Computed values

crystal	space group	case	method	remark	result	lab value
RuFe	Pm-3m	(110) surface, 8.4 Å film	DFT-PBE	-	net magnetization 1.5 μB/atom	-
1T-HfSe$_{2}$	-	freestanding sheet, 2 layers	WC	-	computed lowest direct bandgap 1.380 eV	bulk HfSe2 (1T, P-3m1): smallest direct gap 2.02 eV (reflectivity)
LuS	P63/mmc	-	vdW-DF2	-	density of states at the Fermi level 0.629 states/eV per atom; Fermi velocity averaged over the Fermi surface 4.501 10⁵ m/s	-
TiMo3N2	Imm2	(100) surface, 8.5 Å film	DFT-PBE	-	surface formation energy 2.1 J m⁻²	-
NaCl-type LiH	-	(001) slab, 16.1 Å film	RPBE	-	computed lowest direct bandgap 2.846 eV	-
omega-Zr	P6/mmm	(0001) slab, 8.3 Å film	EAM (force field)	-	surface formation energy 1.7 J m⁻²	Zr (α (hcp), P63/mmc): mean surface energy 1.9 J/m²
Hf$_{3}$S$_{5}$Se	-	point defect As$_\text{S}$ (site 1 of 2) in a sheet, 20% As	DFT-PBE	doubtful	total magnetization of the cell 0.356 μ_B; highest spin moment of any atom 0.073 μ_B	-
rhombohedral ordered AlP$_{0.5}$As$_{0.5}$	R3m	point defect Zn$_\text{Al}$ (next to 4 As), 1 in 16	DFT-PBE	-	substitution energy E$_{sub}$ 1.2 eV	-